Computed values

Calculations on Ni4Sc3Si4 in Immm, No. 71 with r2SCAN yield an atomic volume of 14.1 Å³/atom. With r2SCAN, we obtain for K2SbAs3Te2 in P-1 an enthalpy of formation of -0.53 eV atom⁻¹. With r2SCAN, we obtain for V2BiO6 in C2/m, No. 12 an enthalpy of formation of -2.23 eV atom⁻¹. Calculations on Mn2CaSi2 in I4/mmm, No. 139 with r2SCAN yield a theoretical density of 3.89 g/cm³, a formation energy ΔEcp relative to the most competing phases of -22 meV atom⁻¹, an atomization energy per atom of 4.07 eV atom⁻¹ and a D(EF) of 0.33 per eV per atom. With r2SCAN+rVV10, we obtain for SnLu2Te4 in P2/c, No. 13 an atomic volume of 32.6 Å³/atom. Calculations on Co3Ni in I4/mmm with r2SCAN yield a magnetic moment per atom of 1.56 μB per atom. With r2SCAN, we obtain for LiCaAuC4 in C2 a calculated band gap of 2.80 eV. With r2SCAN, we obtain for CuMnF4 in P21/c an enthalpy of formation of -2.36 eV atom⁻¹. Calculations on KMn2Se3 in C2/m with r2SCAN+rVV10 yield a largest atomic magnetic moment of 3.99 μ_B and a magnetization of 0.00 T. With the free ion's multiplets, we obtain for Pt13Pd2U2Th3 in P4/mmm, No. 123 a theoretical free-ion effective moment per f ion at 300 K of 3.7 μ_B. With r2SCAN, we obtain for OsRe5C2 in P-3m1, No. 164 an enthalpy of formation of 0.00 eV atom⁻¹. With r2SCAN+rVV10, we obtain for Co2Cs8Se6I3 in Cm, No. 8 a calculated minimum direct band gap of 0.56 eV. Calculations on ErNaSe2 in Fd-3m, No. 227 with PBE yield a theoretical density of 5.70 g/cm³. With PBE, we obtain for SnSc7 in P-6m2, No. 187 a magnetic moment per atom of 0.06 μB per atom. With r2SCAN+rVV10, we obtain for Sr(ClO3)2 (strontium chlorate) in Fdd2, No. 43 a calculated minimum direct band gap of 5.58 eV. With r2SCAN+rVV10, we obtain for Ba2GeTcO6 in Cmmm, No. 65 an enthalpy of formation of -2.44 eV atom⁻¹. Calculations on Ir5La3Si in P-3m1, No. 164 with PBE yield a theoretical density of 13.64 g/cm³, an atomization energy per atom of 6.77 eV atom⁻¹ and a D(EF) of 0.73 per eV per atom. Calculations on rhombohedral FeF3 in R-3c with r2SCAN+rVV10 yield a magnetic moment per atom of 0.00 μB per atom. As measured, Ca3Al2O6 (Pm-3m) has a volume of 13.43 Å³/atom (diffraction). Calculations on Ca3Al2O6 (tricalcium aluminate) in R-3c, No. 167 with r2SCANh yield an atomic volume of 11.0 Å³/atom. With HSE06, we obtain for Sr2TaO6B in Cmcm, No. 63 a calculated band gap of 5.47 eV. Calculations on orthorhombic cesium lead chloride in Pnma, No. 62 with HSE06 yield a calculated band gap of 3.13 eV. Calculations on MnLu3C4 in Immm, No. 71 with r2SCAN yield an enthalpy of formation of -0.43 eV atom⁻¹. Calculations on Y2ZrO5 in P21/m with PBEsol, Reuss's bound at 300 K yield a PBEsol Reuss bulk modulus KR at 300 K of 143 GPa. Calculations on ScNa5O2F4 in P-3m1, No. 164 (compare: mixture) with PBEsol yield a volume V from the PBE functional revised for solids (PBEsol) of 11.96 Å³/atom and a PBEsol formation energy of -2.770 eV atom⁻¹. Calculations on PbYK in F-43m, No. 216 with HSE06 yield a calculated minimum direct band gap of 0.88 eV and a theoretical density of 4.81 g/cm³. Calculations on CClF3 (chlorotrifluoromethane) in Cmc2_1, No. 36 with HSE06 yield an enthalpy of formation of -1.54 eV atom⁻¹. Calculations on ZrTiAsO in P4/nmm with r2SCAN yield a calculated band gap of 0.00 eV. With r2SCAN+rVV10, we obtain for AlFr3Cl6 in P2_1/c, No. 14 a calculated band gap of 4.99 eV. With r2SCAN+rVV10, we obtain for ordered SbSe0.5S0.5 in P3m1, No. 156 a magnetic moment per atom of 0.00 μB per atom. With r2SCAN+U, we obtain for Li3CoFeO5 in P21 a theoretical density of 3.32 g/cm³ and a formation energy ΔEcp relative to the most competing phases of 92 meV atom⁻¹. Calculations on MoTi3C2Se2 in P2_1/m, No. 11 with PBE yield an atomic volume of 13.6 Å³/atom. Calculations on Os2NpSi2 in I4/mmm, No. 139 with r2SCAN yield a calculated band gap of 0.00 eV.